First-principles data

SCAN run on CaCuOS [Pmmm, No. 47] (remark: doubtful) finished: average DOS within approximately ±0.2 eV of the Fermi level = 0.212 states/eV per atom
PBE run on ordered In0.25Al0.75As [P-43m, No. 215], +2.25% strain applied along the [001] axis finished: hole effective mass (harmonic mean over directions) = 0.182 m0, elastic strain energy = 2.545 meV per atom, stress along the uniaxial loading direction (positive for tension) = 1.511 GPa
PBEsol run on AlB2-type ScB2 [P6/mmm, No. 191], +1% strain applied along the [11-20] axis finished: volume per atom = 10 Å³ per atom; vs measured: unstrained ScB2 (P6/mmm): volume = 10.08 Å³/atom (diffraction)
PBEsol run on GeSi2 [P3m1, No. 156] finished: formation enthalpy = 0.0 eV/atom
PBE+U run on AlFe3O6 [R3, No. 146] (remark: doubtful) finished: hole effective mass (harmonic mean over directions) = 1.927 m0
optB88-vdW run on PtHgSeTe [P4/mmm, No. 123], fixed PtPbSeTe cell finished: calculated bandgap = 0.0 eV
PBEsol run on ordered PbS0.75Te0.25 [Cm, No. 8] finished: formation enthalpy = -0.4 eV/atom
Buckingham (force field) run on TiO2 [Fd-3m, No. 227], -2.4% biaxial strain parallel to (001) finished: elastic strain energy = 2.703 meV per atom, average in-plane stress (tensile positive) = -0.707 GPa
GFN1-xTB (tight binding) run on Mo3SnS8 [Pmm2], -1.2% biaxial strain in the (010) plane (remark: doubtful: it relaxed to a cell whose proportions differ from the given one's by over 8%) finished: average DOS within approximately ±0.4 eV of the Fermi level = 0.176 states/eV per atom, elastic strain energy = 2.995 meV per atom, average in-plane stress (tensile positive) = -2.258 GPa
WC run on Fe7Co4Ni3 [P4/mmm, No. 123], -2.25% strain applied along the [001] axis finished: magnetic moment = 2.0 μB/atom
HSE06@PBE run on GeO2 [C2/c] finished: calculated smallest direct gap = 5.247 eV; vs measured: GeO2 (rutile, P42/mnm): band gap = 4.6 eV
PBE run on ordered TiSi0.625Ge0.375 [C2/m, No. 12], -3% biaxial strain parallel to (100) finished: a = 9.036 Å, unit-cell edge length b = 7.108 Å, unit-cell parameter c = 8.170 Å, mass density = 5.149 g/cm³, average nearest-neighbor distance ⟨d_NN⟩ = 2.578 Å, minimum first-shell distance around Ti = 2.553 Å
LDA run on CaF2-type NiSi2, -0.8% strain applied along the [001] axis finished: average DOS within approximately ±0.2 eV of the Fermi level = 0.293 states/eV per atom, mean Fermi speed = 6.672 10⁵ m/s, elastic strain energy = 0.160 meV per atom, stress along the uniaxial loading direction (positive for tension) = -0.629 GPa
PBEsol run on In3Ag5O4 [C2/m], at 3 GPa finished: volume per atom = 18 Å³ per atom
LDA run on Nb2O5 [Pbam, No. 55] (remark: doubtful) finished: hole effective mass (harmonic mean over directions) = 4.961 m0
PBE run on ordered Sc0.5Al0.5N [R-3m, No. 166] finished: formation enthalpy = -1.5 eV/atom